Computed values

r²SCAN predicts that 8H-carborundum (uniaxial [11-20] strain of +0.75%) has an electron effective mass of 0.38 m_e. As measured, unstrained SiC (phase not stated) has an electron mass of 0.6 m_e.
SevenNet-l3i5 (machine-learned potential) predicts that Pb2HfZrO6 [No. 123] (remark: without LO-TO splitting) has a highest zone-center phonon of 721 cm-1.
LDA (VWN) gives copper indium ditelluride [No. 12] a calculated band gap of 0.00 eV. Experiment gives CuInTe2 (chalcopyrite, I-42d) a band gap of 0.95 eV (298 K).
PBE gives CaCu3V4O12 [Im-3] (remark: doubtful) a spin polarisation near the Fermi level of 27.92 %.
LAK gives HfSiC2 [P63mc] an electron effective mass of 0.56 m_e.
LDA predicts that zirconium monosulfide [No. 129] (biaxially strained by -1% in the (100) plane) has a volume of 16.7 Å³/atom. When unstrained ZrS (P4/nmm) is measured, the volume is 19.88 Å³/atom (diffraction).
PBEsol0 predicts that potassium niobium oxide [No. 38] (input structure: Amm2 (No. 38)) has a calculated smallest direct gap of 5.054 eV.
PBE predicts that FeCo5 [No. 164] has a calculated band gap of 0.00 eV.
MACE-MPA-0 (machine-learned potential) gives CdHgBeTe3 [No. 156] (uniaxial [1-100] strain of -0.75%) a volume of 32.0 Å³/atom.
PET-MAD-S 1.6+D3(BJ) (machine-learned potential) gives CsYF4 [No. 166] a volume of 18.2 Å³/atom.
r²SCAN predicts that cubic lanthanum aluminum oxide [No. 221] has a volume of 10.8 Å³/atom. As measured, it has a volume of 11.08 Å³/atom (diffraction).
r²SCAN gives CaPbPt6O8 [Pm-3] a density of states within about 0.4 eV of the Fermi level of 0.208 states/eV per atom.